DFT results

## trigonal LaInGe2 (P-3m1, #164)
HSE results
volume per atom: 25.1 Å3/atom

## monoclinic ScAsS2 (C2/c, #15)
SevenNet-0 (machine-learned potential) results
remark: doubtful: it relaxed to a cell whose proportions differ from the given one's by over 8%
volume per atom: 21.4 Å3/atom

## orthorhombic Ta3Mn3Ir3Al2Tl (Imm2, #44), -2.25% (001) biaxial strain
PET-OMat-S (machine-learned potential) results
volume per atom: 14.6 Å3/atom

## Hg2Zn3S5 (R3m)
SevenNet-l3i5 (machine-learned potential) results
volume per atom: 22.8 Å3/atom

## rhombohedral Na2PbSnCl6 (R3, #146)
CHGNet 0.3.0 (machine-learned potential) results
volume per atom: 28.8 Å3/atom

## w-BN (P63mc, #186), -1.2% [1-100] uniaxial strain
GFN1-xTB (tight binding) results
volume per atom: 5.9 Å3/atom
lab value: unstrained BN (F-43m): volume = 5.91 Å³/atom (diffraction)

## monoclinic NaAlP2Se6 (C2, #5)
HSE06+D3 results
volume per atom: 24.6 Å3/atom

## orthorhombic Ti2IrSi2 (Immm, #71)
HSE results
volume per atom: 14.6 Å3/atom